Computed values

| Formula | Symmetry | Case | Theory | Result | experiment |
|---|---|---|---|---|---|
| Ta4MoS10 | - | sheet | GGA-PBE | theoretical band gap 0.00 eV | - |
| wurtzite zinc monoselenide | P63mc | biaxial ε∥ = +1%, (0001) plane | HSE06@PBE | theoretical band gap 2.40 eV | unstrained ZnSe (wurtzite, P63mc): band gap 2.8 eV (300 K, direct) |
| CuTa intermetallic | Pm-3m | - | GGA-PBEsol | longitudinal speed of sound in a polycrystal 4.350 km/s; transverse speed of sound in a polycrystal 1.745 km/s; elastic Debye temperature 240.6 K | - |
| rubidium auride (RbAu) | Pm-3m | - | PET-OMat-S (machine-learned potential) | volume 37.0 Å³/atom | volume 34.64 Å³/atom (diffraction) |
| ordered Mo0.5W0.5Te2 | - | two-dimensional structure, in-plane strain: +0.75%, biaxial | PET-MAD-S 1.6 (machine-learned potential) | lowest optical phonon at the zone centre (negative if imaginary) 66.29 cm⁻¹ | - |
| AgCu3Al intermetallic | R3m | - | GGA-PBE | formation energy 0.00 eV/atom | - |
| Zr4PtZn intermetallic | C2/m | - | SevenNet-0 (machine-learned potential) | volume 20.4 Å³/atom | - |
| wurtzite AlN | P63mc | - | GGA-PBEsol | volume 10.5 Å³/atom | volume 10.43 Å³/atom (diffraction) |
| PbSiC2 | I-42d | - | PET-MAD-S 1.6 (machine-learned potential) | elastic constant C44 142.0 GPa; Poisson's ratio (Hill average) 0.232; longitudinal speed of sound in a polycrystal 6.133 km/s; transverse speed of sound in a polycrystal 3.625 km/s; elastic Debye temperature 497.5 K | - |
| Co3Fe intermetallic | C2/m | biaxial ε∥ = +1.2%, (001) plane | MEAM (force field) | volume 11.4 Å³/atom | - |
| Si2GeO6 | C222 | +2% uniaxial strain along [100] | GGA-PBEsol | theoretical band gap 4.55 eV | - |
| InGaSeTe | P3m1 | +0.75% shear strain between [0001] and [11-20] | PBE+D3(BJ) | mean distance to the nearest neighbour 2.642 Å; shortest distance from Te to its first shell of neighbours 2.676 Å; longest distance from Te to its first shell of neighbours 2.805 Å | - |
| cubic NaGeI3 | - | - | DFT-LDA | formation energy -0.92 eV/atom | - |
| Ag5CuSn2 intermetallic | Pm | +2% [010] uniaxial strain, lateral dimensions fixed | GGA-PBEsol | theoretical band gap 0.00 eV | - |
| Ba2PbTiO6 (barium lead titanium oxide) | Pmm2 | uniaxially strained by -1.2% along [100] | GGA-PBEsol | energy relative to the unstrained cell 1.477 meV/atom; uniaxial stress, positive in tension -2.533 GPa | - |
| bcc indium metal | - | - | GGA-PBE | density of states within about 0.2 eV of the Fermi level 0.484 states/eV per atom; mean Fermi velocity 14.21 10⁵ m/s; elastic constant C11 33.53 GPa; elastic constant C12 34.18 GPa; elastic constant C44 9.44 GPa | - |